DFT results

When pyrophanite (MnTiO3) is calculated with PBE, the hole effective mass mh* harmonically averaged over directions is 2.608 mₑ and the maximum local spin moment is 4.211 μ_B. In the lab, it shows an ordered moment of 4.55 μB (powder, for Mn, 4.2 K, neutron diffraction). We ran PBEsol on C5 Si4 Sn1 in P3m1 and found that its hole effective mass mh* harmonically averaged over directions is 0.600 mₑ. When Au4O3S3 in C2 (+1% biaxial strain in the (001) plane) is calculated with LDA (remark: doubtful: the gap is so narrow that the bands may be inverted), the hole effective mass mh* harmonically averaged over directions is 2.518 mₑ. We ran PBEsol on Hf1 O6 Zr2 in I4/mmm (at 3 GPa) (remark: doubtful) and found that its hole effective mass mh* harmonically averaged over directions is 0.702 mₑ. When α-CsSnBr3 (at 0.5 GPa) is calculated with PBE+D3, the hole effective mass mh* harmonically averaged over directions is 0.044 mₑ. When Na2TeO3 in Pma2 (+1.5% uniaxial strain along [100]) is calculated with PBEsol, the hole effective mass mh* harmonically averaged over directions is 1.768 mₑ, the elastic strain energy is 0.943 meV atom⁻¹ and the uniaxial normal stress (compression negative) is 1.257 GPa. We ran PBEsol on La1 O6 Sc2 Y1 in P-3m1 (remark: doubtful) and found that its hole effective mass mh* harmonically averaged over directions is 1.605 mₑ. When Al1 As4 Ga1 In2 in P-42m (+1.6% uniaxial strain along [001]) is calculated with r²SCAN, the hole effective mass mh* harmonically averaged over directions is 0.113 mₑ, the elastic strain energy is 1.378 meV atom⁻¹ and the uniaxial normal stress (compression negative) is 1.104 GPa. We ran LDA on zinc-blende GaP in F-43m (+2% biaxial strain in the (110) plane, other dimensions held) and found that its hole effective mass mh* harmonically averaged over directions is 0.183 mₑ, its elastic strain energy is 10.47 meV atom⁻¹ and its mean biaxial stress (tension positive) is 4.069 GPa. When unstrained GaP (sphalerite, F-43m) is measured, the hole mass is 0.67 m_e. We ran mBJ on Ni2GeO4 in Fd-3m (-0.75% biaxial strain in the (001) plane) and found that its hole effective mass mh* harmonically averaged over directions is 1.892 mₑ and its maximum local spin moment is 1.777 μ_B. Experiment gives unstrained Ni2GeO4 (cubic, Fd-3m) an ordered moment of 2.2 μB (for Ni, 4.2 K). We ran PBE on BaSrGa4Te8 in C2 (remark: doubtful: the gap is so narrow that the bands may be inverted) and found that its hole effective mass mh* harmonically averaged over directions is 0.270 mₑ. We ran optB88-vdW on Al2 Ga1 In2 P5 in Cm (+0.75% biaxial strain in the (100) plane) and found that its hole effective mass mh* harmonically averaged over directions is 0.267 mₑ.